Simulation summary

formula  symmetry  case  functional  result  experimental value
Cd₄Zn₂SeSTe₄  C2  -  DFT (LDA)  B0 54 GPa  -
alpha-quartz SiO₂(0001) slab  P3₂21  film 12.7 angstroms in thickness  HSE06@PBE  theoretical min. direct gap 5.865 eV  bulk SiO2 (P42/mnm): optical gap 8.75 eV (single crystal, 290 K, optical absorption threshold)
hcp Tc(10-10) slab  -  film 7.1 angstroms in thickness  DFT-PBEsol  D(E) averaged from about 0.2 eV below to about 0.2 eV above EF 1.081 states/eV per atom  -
Al2PAs  R3m  (11-20) surface, 3.9 Å film  DFT-PBEsol  nearest-neighbor distance averaged over all atoms 2.328 Å; distance between the top and bottom atomic planes of the slab 2.560 Å; shortest interatomic distance d_min 2.293 Å  -